First-principles data

BeCu2GeS4 (space group I-42m), on the lattice of BeCu2SiS4 by PBEsol => mean NN distance 2.149 Å, ⟨dNN⟩ (Ge site, 4-fold coordination) 2.246 Å
AgCuMgSnTe4 (space group I-4) by MACE-MPA-0 (machine-learned potential) (remark: without LO-TO splitting) => top zone-centre optical mode 225 cm⁻¹
ordered Rb0.5K1.5NaP (space group P3m1) by HSE06 => enthalpy of formation -0.3 eV/atom
TaWInC (space group P-6m2) by r2SCAN+SOC => enthalpy of formation -0.1 eV/atom
BaMo2O4 (space group Imma) by rSCAN => largest local magnetic moment (spin contribution) 2.351 μB
CdSiN2 (space group I-42d) by MACE-MPA-0+D3(BJ) (machine-learned potential) => highest zone-center phonon frequency of the computed cell 854.0 cm⁻¹
anatase-type SnO2 (space group I41/amd) by PET-OMAD-S (machine-learned potential) => average volume per atom 14 A^3/atom; vs experimental value: SnO2 (P42/mnm): volume = 11.92 Å³/atom (diffraction)
Se4O9 (space group R-3), -3% biaxial strain in the (0001) plane by optB88-vdW => strain energy Es 14.06 meV per atom, average in-plane stress (tensile positive) -6.058 GPa
YAuO2 (space group R-3m) by LDA => electron band mass 0.37 m_e
CsCdAs (space group P4/nmm) by MGGAC => hole conductivity effective mass (directional harmonic mean) 0.516 m_e
Cd4Br3Cl5 (space group Pm) by HSE06+D3(BJ) => calculated electronic band gap 4.3 eV
Hf3Al2B4 (space group R32), -0.8% uniaxial strain along [1-100] by HISS => average DOS within approximately ±0.2 eV of the Fermi level 0.105 states/eV per atom, strain energy Es 0.815 meV per atom, uniaxial stress σ (positive in tension) -2.702 GPa
YPt3P (space group I4mm) by PBEsol => bulk modulus B 191 GPa
K2CdSnS4 (space group I-42m), +0.5% biaxial strain in the (110) plane by HSE06 => calculated minimum direct band gap 3.191 eV
Zn3SnO (space group Pm-3m) by LDA => calculated electronic band gap 0.0 eV
ordered Mg0.25Cd0.5Hg0.25S (space group Pm), +1.2% uniaxial strain along [001] by PET-MAD-S 1.6 (machine-learned potential) => average volume per atom 25 A^3/atom